Computed values

V$_{3}$Mn$_{2}$Fe [P4/mmm] was studied in DFT-r2SCAN (remark: doubtful), where its volume equals 13.3 Å³ per atom. Measurements on InP (P63mc) find a band gap of 1.42 eV (nanostructure, 300 K, photoluminescence). Within DFT-PBEsol, the $\mathrm{As_{P}}$ defect in WZ InP (1/18 substitution) is found to have a computed widest gap near the Fermi level of 0.576 eV and a computed gap between filled and empty levels of 0.576 eV. The $\mathrm{Nb_{Bi}}$ defect (next to 3 S) in Bi$_{3}$Te$_{2}$S [P$\bar{3}$m1] (1/18 substitution) was studied in PBEsol+DMFT, where its largest lasting moment of a d shell in the paramagnet equals 1.491 μB and its largest instantaneous moment of a d shell equals 2.139 μB. Within DFT-PBEsol, a (010)-oriented film of YbPd$_{2}$Si (with a thickness of about 10 Å) is found to have a work function of 3.98 eV. The (110) surface of Sr3In4Ge2 [C2/m] (4.3 Å film) was studied in PET-OMat-S (machine-learned potential), where its surface energy equals 0.55 J/m². Within MACE-MPA-0 (machine-learned potential), RuSbAs [P2$_{1}$/c] is found to have a formation energy of -0.30 eV per atom. Within DFT-PBEsol, PtCoRh$_{4}$Al$_{6}$ [Amm2] is found to have a formation energy of -0.97 eV per atom. Pd$_{2}$AsTe(11$\bar{2}$0) surface [P$\bar{6}$m2] (t$_{film}$ = 7.9 Å) was studied in DFT-HSE06, where its density of states within about 0.2 eV of the Fermi level equals 0.374 states/eV per atom. PdNi$_{5}$(10$\bar{1}$0) surface [P$\bar{3}$m1] (t$_{film}$ = 6.6 Å) was studied in DFT-PBEsol, where its computed band gap equals 0.00 eV. 1T-NbS$_{2}$ was studied in MS1, where its density of states within about 0.4 eV of the Fermi level equals 0.511 states/eV per atom. Within PBEsol+D3, CsNa$_{2}$H$_{2}$F(010) surface [Immm] (t$_{film}$ = 11.5 Å) is found to have a computed smallest direct gap of 2.938 eV. Within rSCAN, the $\mathrm{O_{N}}$ defect (1-fold site) in LiN$_{3}$ [R$\bar{3}$m] (1/24 substitution) (remark: doubtful: the cell's symmetry or starting geometry may have kept it from a lower structure) is found to have a largest spin moment on one atom of 0.363 μB. Within DFT-r2SCAN, Au$_{5}$In$_{2}$Sb$_{2}$(10$\bar{1}$1) surface [P$\bar{3}$m1] (t$_{film}$ = 13.7 Å) is found to have a surface energy of 0.47 J/m². Co substituting for Fe in FeCu4S4 [I-42m] (1 in 4) was studied in DFT-r2SCAN, where its substitution energy equals 0.74 eV. A sheet of WMo2S5Te [Cm] (1 layer) was studied in rVV10 (remark: doubtful), where its electron affinity equals 3.84 eV. The (100) surface of YRh2B2C [I4/mmm] (7.5 Å film) was studied in HISS+SOC, where its computed band gap equals 0.00 eV. Within DFT-r2SCAN, the (110) surface of MgHfZrAg [P4mm] (6.7 Å film) is found to have a work function of 3.69 eV. Within r2SCAN+D3(BJ), NbMoS$_{2}$Se$_{2}$ [C2/m] is found to have a volume of 20.0 Å³ per atom. HfAuCuIn(110) surface [F$\bar{4}$3m] (t$_{film}$ = 9.2 Å) was studied in optB88-vdW, where its density of states within about 0.2 eV of the Fermi level equals 0.484 states/eV per atom. Within DFT-PBEsol, Mg$_{4}$PtSi$_{2}$ [R$\bar{3}$m] is found to have a density of states within about 0.2 eV of the Fermi level of 0.370 states/eV per atom, a shear modulus (Hill average) of 35.23 GPa, a Young's modulus (Hill average) of 89.66 GPa, an elastic constant C11 of 105.2 GPa, an elastic constant C12 of 46.76 GPa and an elastic constant C13 of 32.05 GPa. A neutral In-on-Se antisite (site 1 of 4) in InGaSe2 [P-6m2] (48-atom cell) was studied in DFT (LDA) (remark: doubtful), where its net spin moment of the cell equals 0.364 μB and its largest spin moment on one atom equals 0.067 μB. Within r2SCAN+rVV10, Ni substituting for Al in YScPt4Al2 [P-6m2] (1 in 8) (remark: doubtful) is found to have a substitution energy of 1.98 eV. The $\mathrm{As_{S}}$ defect (next to 4 Zn) in MgZn$_{2}$S$_{3}$ [P31m] (1/18 substitution) was studied in MACE-MPA-0 (machine-learned potential), where its substitution energy equals 2.05 eV. Within DFT-r2SCAN, a neutral In vacancy (site 8 of 8) in a sheet of In4Se3S (32-atom cell) (remark: doubtful: the cells may differ in a second way, such as a distortion that only some of them made, so their differences needn't come from the stated change) is found to have a net spin moment of the cell of 1 μB and a largest spin moment on one atom of 0.206 μB.